First-principles data

formula & space group & functional & result & expt. \\
\hline
tetragonal Co2 Fe1 Ta1 & P4/mmm & DFT-r2SCAN & calculated density 11.33 g/cm³; formation energy with respect to competing phases 53 meV atom⁻¹; crystal binding energy relative to isolated atoms 5.68 eV/atom; density of states at the Fermi level 0.43 per eV per atom & - \\
cubic Co4 In1 Lu1 & F-43m & DFT-r2SCAN & magnetic moment 1.07 Bohr magnetons per atom & saturation moment per atom = 0.5717 μB (single crystal, 5 K, SQUID magnetometry) \\
orthorhombic Cl7 Mo2 & Cmm2 & r²SCAN+U+rVV10 & maximum atomic magnetic moment μ_max 1.80 μB; μ0M 0.00 T; magnitude of the spin polarisation P at the Fermi energy 0.0 % & - \\
monoclinic Cr1 K1 O6 Ti2 & C2/m & r²SCAN+U & magnetic moment 0.00 Bohr magnetons per atom & - \\
Li4Ca3Si2N6 & C2/m & DFT-HSE06 & calculated Eg 3.79 eV & - \\
triclinic Ca2FeAlO5 (tetracalcium aluminoferrite) & P1 & DFT-r2SCAN & E_f -2.85 eV/atom & Ca4Al2Fe2O10 (Ima2): formation enthalpy = -5080 kJ/mol (298 K) \\
monoclinic Cl5 Fr3 Ni1 & C2/m & r²SCAN+U & average volume per atom 36.0 Å³/atom & - \\
CrNiAs & P-62m & r²SCAN+rVV10 & bulk elastic modulus 145 GPa & - \\